First-principles data

formula & space group & case & functional & remark & volume [Å³/atom] & lab value \\
\hline
Ca$_{2}$Pt$_{2}$Pd$_{2}$P$_{3}$ & I$\bar{4}$m2 & - & HSE12s & - & 17.8 & - \\
Ti$_{3}$Pt$_{4}$Bi$_{4}$ & I$\bar{4}$2m & -1% biaxial strain in the (100) plane & PET-OMAD-S (machine-learned potential) & - & 22.3 & - \\
ScCu5Sb & P4/mmm & - & PBEsol+SOC & - & 15.3 & - \\
Cu$_{2}$CaSiTe$_{4}$ & I$\bar{4}$2m & - & r²SCAN & - & 29.6 & - \\
IrMoO$_{5}$ & Amm2 & at 4 GPa & PBEsol & - & 12.7 & - \\
MnNi$_{2}$P & P4/mmm & - & PBEsol & doubtful: it relaxed to a cell whose proportions differ from the given one's by over 8% & 10.6 & - \\
SnBr2 & P-3m1 & - & vdW-DF-C09 & - & 32.7 & - \\
C$_{2}$H$_{12}$B$_{2}$N$_{2}$ & P2$_{1}$/c & - & r2SCAN+D4+SOC & - & 7.2 & volume = 7.55 Å³/atom (100 K, diffraction) \\
Ca2Al3Ga5 & Amm2 & +2% biaxial strain in the (010) plane & PET-OMat-S (machine-learned potential) & - & 21.6 & - \\
VPd$_{4}$Si$_{5}$ & P3m1 & - & r²SCAN & - & 16.0 & - \\
URh2Pb2 & I4/mmm & - & HSE06 & - & 22.8 & - \\
Na$_{3}$Al$_{3}$Ga$_{2}$N$_{6}$ & P$\bar{6}$ & - & r²SCAN & - & 12.1 & - \\
Sr$_{2}$NiO$_{3}$I & P4/nmm & - & HSE06 & - & 18.7 & - \\
Hf$_{2}$CrMoN$_{2}$ & Amm2 & - & PET-OMat-S (machine-learned potential) & - & 13.2 & - \\
RbLiTeBr$_{4}$Cl$_{2}$ & C2 & - & r²SCAN & - & 34.4 & - \\
C16H4F6P2O2 & P-1 & - & r2SCAN+rVV10 & - & 11.5 & - \\
W2GeSi3 & Cm & - & PET-OMAD-S (machine-learned potential) & - & 13.8 & - \\
CoCuInSb & P2/m & +0.8% uniaxial strain along [010] & PBEsol & - & 17.3 & - \\
Ru$_{3}$GaGe$_{2}$ & P6$_{3}$/mmc & - & PET-OMAD-S (machine-learned potential) & - & 16.3 & - \\
Fe$_{5}$Co$_{3}$PtNi & P4mm & - & MACE-MPA-0 (machine-learned potential) & doubtful: it relaxed to a cell whose proportions differ from the given one's by over 8% & 12.2 & - \\
Ba$_{3}$Sc$_{2}$HfO$_{9}$ & P$\bar{3}$m1 & - & MACE-MPA-0 (machine-learned potential) & - & 14.9 & - \\
BeHg$_{3}$Se$_{3}$Te & Amm2 & - & r2SCAN-L & - & 28.1 & - \\
IrMn & P4/mmm & - & HSE06 & doubtful & 14.5 & volume = 13.53 Å³/atom (diffraction) \\
AsO$_{2}$ & Pmna & - & r2SCAN+D3(BJ) & - & 12.9 & AsO2 (Pnma): volume = 13.63 Å³/atom (diffraction) \\
TiP-type HfAs & P63/mmc & - & PBEsol & - & 19.4 & - \\
In$_{5}$As$_{2}$P$_{2}$Sb & P1 & P1 order with 67% unlike pairs & HSE06 & - & 28.4 & - \\
TcPt$_{3}$O$_{6}$ & Cmmm & -1.5% biaxial strain in the (010) plane & HSE06 & - & 10.9 & - \\
Mn3Pt & Pm-3m & spins parallel & PBEsol & - & 11.6 & - \\
RbY$_{2}$TlSe$_{4}$ & P$\bar{6}$m2 & -1% biaxial strain in the (11-20) plane & r²SCAN & - & 29.5 & - \\
Co$_{2}$As & I4/mmm & - & HSEsol & - & 12.0 & Co2As (P-62m): volume = 12.40 Å³/atom (diffraction) \\
ScTa$_{6}$Nb$_{2}$ & P$\bar{3}$m1 & +2% uniaxial strain along [11-20] & PET-OMat-S (machine-learned potential) & - & 18.8 & - \\
CeFeSi & P4/nmm & - & PBEsol & - & 17.4 & - \\